[PBE+D3] hexagonal GaTe (P63/mmc), sheet, 1 layer: formation energy per atom = -0.31 eV per atom
[revPBE] Ti6ZnSn (P-6m2, hexagonal), neutral Ti vacancy (V_Ti) (site 2 of 2), 24-site supercell, all Δμ = 0 relative to the elemental phases (remark: doubtful: it includes the strain energy of another functional's geometry): formation energy E_f = 1.63 eV
[optB88-vdW] RuCoIrNiSi8 (P2/m, monoclinic): density of states within about 0.4 eV of the Fermi energy = 0.356 states/eV per atom
[PBEsol+D3(BJ)] In2S2Se (C2, monoclinic), (100) face, 9.9 Å thick (remark: doubtful: it includes the strain energy of another functional's geometry): γ_surf = 0.63 J m-2
[HSE06@PBE] In2GaN3 (Cmc2_1, orthorhombic), (100) face, 15.6 Å thick: theoretical bandgap = 1.20 eV
[r²SCAN] tungstenite (tungsten(IV) sulfide) (P6_3/mmc, hexagonal), neutral W vacancy (V_W), supercell size: 24 atoms, chemical potential limit: W-rich (remark: doubtful: it includes the strain energy of another functional's geometry): formation energy E_f = 6.53 eV
[MACE-MPA-0 (machine-learned potential)] Au3Ag (C2/m, monoclinic), (010) face, 4.3 Å thick: γ_surf = 0.91 J m-2
[HSE] Mg6ZnO7 (C2/m, monoclinic), neutral Zn on the Mg site (Zn_Mg) (site 2 of 3), 42 atoms/cell: theoretical largest spacing between adjacent energy levels near the Fermi level = 5.349 eV, theoretical energy gap between occupied and unoccupied states = 5.349 eV
[PBE+D3(BJ)] InVSe4 (P2/m): net magnetic moment μ = 0.07 μ_B/atom
[WC] C54 titanium disilicide, (100) face, 3.6 Å thick (remark: doubtful: it includes the strain energy of another functional's geometry): γ_surf = 2.25 J m-2
[GGA-PBE] Hg3Zn3S5Se (P3m1), In substituting for Zn (site 3 of 3), 1 in 9 (remark: doubtful: it includes the strain energy of another functional's geometry): substitution energy E_sub = 0.90 eV
[SevenNet-l3i5 (machine-learned potential)] PtNiGeSi (Pmn21): minimum optical phonon frequency ω_min at the Γ point (imaginary modes negative) = 61.14 cm⁻¹
[GGA-PBE] FeNiB2 (Amm2, orthorhombic), (010) face, 4.4 Å thick: work function φ = 4.70 eV
[PBE+D3(BJ)] MgZnO2 (R-3m): theoretical bandgap = 2.39 eV [experiment: MgZnO2 (alloy, P63mc): band gap 4.5 eV (film)]
[HSE06@PBE] rocksalt yttrium(III) nitride, (001) face, 7.4 Å thick: ionization potential (IP) = 3.89 eV
[vdW-DF-C09] ordered Sn0.5Ge0.5O2 (I-4m2, tetragonal): average volume per atom = 12.7 A^3/atom
[GGA-PBE] rocksalt scandium(III) nitride (Fm-3m, cubic), (110) face, 6.4 Å thick: average nearest-neighbour interatomic distance = 2.077 Å, film thickness measured between the outermost atomic centers = 4.530 Å, shortest interatomic distance = 2.075 Å
[GGA-PBE] TiSiC2 (P3m1, trigonal), (11-20) face, 4.9 Å thick: ionization potential (IP) = 4.20 eV
[GGA-PBE] TaSiAs (P4/nmm), (100) surface, 7.0 Å film: work function φ = 4.30 eV
[GGA-PBEsol] Sn2CGe (R3m, rhombohedral), (11-20) face, 3.9 Å thick: average nearest-neighbour interatomic distance = 2.214 Å, film thickness measured between the outermost atomic centers = 3.258 Å, shortest interatomic distance = 2.063 Å
[DFT-LDA] AlBN2, 2D slab: CBM depth below vacuum = 2.18 eV
[SCAN] GaAlBAs3 (P3m1, trigonal): theoretical largest spacing between adjacent energy levels near the Fermi level = 0.544 eV, theoretical energy gap between occupied and unoccupied states = 0.544 eV
[GGA-PBEsol] fcc metallic silver, substitutional Au atom (Au_Ag), substituted fraction x = 1/27: substitution energy E_sub = -0.20 eV
[GGA-PBEsol] Pt2Si3 (P6_3/mmc, hexagonal), (0001) face, 12.1 Å thick: density of states within about 0.2 eV of the Fermi energy = 0.296 states/eV per atom
[MS2] ordered Hf0.75Zr0.25S1.75Se0.25 (P1, triclinic), Nb at the Hf position (Nb_Hf) (site 2 of 3), substituted fraction x = 1/6: theoretical largest spacing between adjacent energy levels near the Fermi level = 0.220 eV, theoretical energy gap between occupied and unoccupied states = 0.000 eV
[HSE] zirconium disulphide (ZrS2) (Pca2_1, orthorhombic), (100) face, 12.8 Å thick: theoretical smallest valence-to-conduction band gap at the same k-point = 2.179 eV
[GGA-PBEsol] froodite (Bi2Pd), (001) face, 11.2 Å thick (remark: doubtful): density of states within about 0.2 eV of the Fermi energy = 0.501 states/eV per atom
[DFT-LDA] TaRe (Cmmm), Hf substituting for Ta, 1 in 16: unit cell dimension a = 3.148 Å, lattice constant b = 4.524 Å, lattice parameter c = 4.401 Å, ⟨d_NN⟩ (dopant site, 8-fold coordination) = 2.752 Å, per-atom volume change ΔV/V_0 = 0.354 %
[GGA-PBEsol] iron arsenide sulfide (FeAsS) (P2_1/c, monoclinic), (001) face, 5.3 Å thick (remark: doubtful): average nearest-neighbour interatomic distance = 2.174 Å, film thickness measured between the outermost atomic centers = 3.350 Å, shortest interatomic distance = 2.115 Å
[r²SCAN] ordered Si0.5Sn0.25Ge0.25 (P4/mmm, tetragonal), (110) face, 8.2 Å thick (remark: doubtful): density of states within about 0.2 eV of the Fermi energy = 0.503 states/eV per atom
[HSE06@PBE] Cd2ZnTe3 (P3m1, trigonal), (11-20) face, 9.2 Å thick: theoretical smallest valence-to-conduction band gap at the same k-point = 2.128 eV
[MACE-MPA-0+D3(BJ) (machine-learned potential)] GaAl5P2As4 (Cm, monoclinic) (remark: without LO-TO splitting): highest-frequency Γ mode without LO–TO splitting = 411 cm⁻¹